Calculated properties

Experiment gives Zn0.8Mg0.2O (alloy, Fm-3m) a smallest direct gap of 4.73 eV (film, abstract says band gap).
Q: What does hybrid DFT (HSE06) give for trigonal Zn4MgO5 (space group P3m1)?
A: The calculated direct gap E_g^dir is 2.73 eV.

Q: What does DFT (r2SCAN) give for cubic Ce3N4 (space group I-43d) (nonmagnetic calculation)?
A: The ΔE_f is -1.50 eV per atom.

Q: What does perturbation theory (r2SCAN) give for trigonal AlTl3Si2Te6 (space group P-31c) (temperature: 600, bands: hse06, carriers: electrons, doping: 19)?
A: The ε_inf specified in the AMSET settings is 10.6.

Q: What does DFT (PBEsol) give for tetragonal CoFe6V (space group I4/mmm)?
A: The intrinsic (phonon-limited) resistivity along the easy transport direction at room temperature is 14.47 μΩ·cm, the average phonon-limited current spin polarization is 12 %, the absolute value of the average spin polarisation of the phonon-limited current is 12 % and the max. current spin polarization P_max over all directions (e–ph scattering only) is 24 %.